Computed values

According to r2SCAN meta-GGA, ZnLiNaTe2 in P3m1 has a volume of 26.2 Å³/atom.
At the LAK level, L12 YPt3 in Pm-3m shows a volume of 18.1 Å³/atom. When it is measured, the volume is 16.84 Å³/atom (diffraction).
According to GFN1-xTB (tight binding), HfSi5N8 in I-4 (+2% biaxial strain in the (001) plane) has a volume of 11.2 Å³/atom.
According to HSEsol, NiLa2Sb in Pnma (+2% uniaxial strain along [001]) has a volume of 27.0 Å³/atom.
According to DFT-LDA, C12H16Cl2AgN4O8 in P-1 has a volume of 8.9 Å³/atom.
At the r2SCAN meta-GGA level, Ti3Nb2ZrGe2Si in Amm2 (-1.2% biaxial strain in the (010) plane) shows a volume of 16.5 Å³/atom.
According to PET-MAD-S 1.6 (machine-learned potential), Hf3N4 in C2/m has a volume of 13.0 Å³/atom. Experiment gives Hf3N4 (I-43d) a volume of 10.75 Å³/atom (diffraction).
At the r2SCAN meta-GGA level, ScO3 in Cmcm shows a volume of 9.9 Å³/atom.